Simulation summary

Formula; Space group; System; Theory; Remark; Result; experiment
ScIrCoB₂; I4̄m2; -; LDA; doubtful: it includes the strain energy of another functional's geometry; E_form -0.71 eV/atom; -
YAgAl; Imm2; -; PBEsol; -; elastic Debye temperature θD 326.0 K; -
C8H12S4; P-1; at 3 GPa; r2SCAN+D4; -; conduction-band effective mass 1.74 m_0; -
Ti₂MoGe₆; C222; +0.5% equibiaxial strain in (001); HSE06; -; "N(E) within ~0.2 eV of EF 0.240 states/eV per atom; E_strain 0.776 meV/atom; half-trace of the in-plane stress tensor (compression negative) 1.606 GPa"; -
In₂Cu₃SnSb₃; Cm; uniaxial strain ε = -3% along [010]; PET-MAD-S 1.6 (machine-learned potential); -; "E_strain 1.474 meV/atom; σ_uniaxial (tensile > 0) -0.905 GPa"; -
HfPtS₃Te; P3m1; uniaxial strain ε = +4.5% along [0001]; TPSS; -; optical transition energy (median) 2.814 eV; -
YGaCO; P63mc; -; ωB97X; -; "computed Eg^dir 8.093 eV; optical transition energy (median) 11.74 eV"; -
TaW₂Co; Fm3̄m; -; PBEsol; not the ground state; "mass per unit volume 16.95 g/cm3; average distance from each atom to its closest neighbor 2.684 angstrom; unit cell dimension a 6.198 angstrom; ⟨d⟩ from the Co site to its 8 NNs 2.684 angstrom"; -
Li₂HgSiSe₄; Aem2; -; PBEsol; -; mean atomic volume 23.9 Å³ per atom; -
Ni3Ti-type ZrPd₃; -; -; MACE-MPA-0 (machine-learned potential); -; lowest q = 0 optical phonon frequency ν_opt (minus sign if imaginary) 73.00 cm-1; -
triple perovskite barium cobalt niobate; -; -; PET-OMat-S (machine-learned potential); without LO-TO splitting; top zone-centre optical mode 739 cm-1; highest zone-centre phonon = 780 cm⁻¹ (polycrystal, Raman)
Mn4Co2GaSi; P-4m2; +1.2% biaxial strain in the (001) plane; r2SCAN; doubtful: the run may have ended in a false, metastable or unconverged electronic or spin state; "N(E) within ~0.2 eV of EF 0.924 states/eV per atom; spin polarization near the Fermi level -46.26 %; maximum spin magnetic moment on a single atom 3.032 Bohr magnetons"; -
MgZnTe2; Pmn21; +3% uniaxial strain along [100]; HSE06; -; "unit cell dimension a 4.573 angstrom; length of lattice vector b 8.935 angstrom; lattice parameter c 6.192 angstrom; mass per unit volume 4.527 g/cm3; average distance from each atom to its closest neighbor 2.696 angstrom; smallest first-neighbour distance of zinc 2.662 angstrom"; -
C₆H₄F₄Br₂As₂; P1̄; -; LDA; -; E_form -0.37 eV/atom; -
Ta₄Mo₃; I4/mmm; uniaxial strain ε = -2% along [100]; EAM (force field); -; mean atomic volume 16.8 Å³ per atom; -
Ti4IrNi3; R-3m; +1.6% biaxial strain in the (0001) plane; r2SCAN; -; strain perpendicular to the (0001) plane -1.755 %; -
β-MoGe2; I4/mmm; +1.5% uniaxial strain along [100]; TASK; -; N(E) within ~0.2 eV of EF 0.120 states/eV per atom; -
IrTi₄Al₅; P4/mmm; -; HISS; -; "N(E) within ~0.2 eV of EF 0.464 states/eV per atom; VRH shear modulus G 99.74 GPa; Young's modulus (Voigt–Reuss–Hill average) 241.7 GPa; elastic constant C11 294.4 GPa; elastic constant C12 57.56 GPa; elastic constant C13 90.54 GPa"; -
TiWO₅; Amm2; -; r2SCAN; -; E_form -2.64 eV/atom; -
Ba₂CoZnSe₆; Fm3̄m; -; BLYP; -; net magnetic moment μ 0.15 μB per atom; -
MnCu₄Sn; R3m; -; r2SCAN; -; net magnetic moment μ 0.00 μB per atom; -
Nb₃MoC₄; R3̄m; -; PBEsol; -; "N(E) within ~0.2 eV of EF 0.394 states/eV per atom; VRH shear modulus G 211.0 GPa; Young's modulus (Voigt–Reuss–Hill average) 521.7 GPa; elastic constant C11 594.8 GPa; elastic constant C12 176.4 GPa; elastic constant C13 217.6 GPa"; -
CdPb₂ZnO₄; Imm2; at p = 7.5 GPa; HSE06; -; computed Eg^dir 2.262 eV; -
MgK₂SiSe₄; I4̄2m; -; mBEEF; -; E_form -1.02 eV/atom; -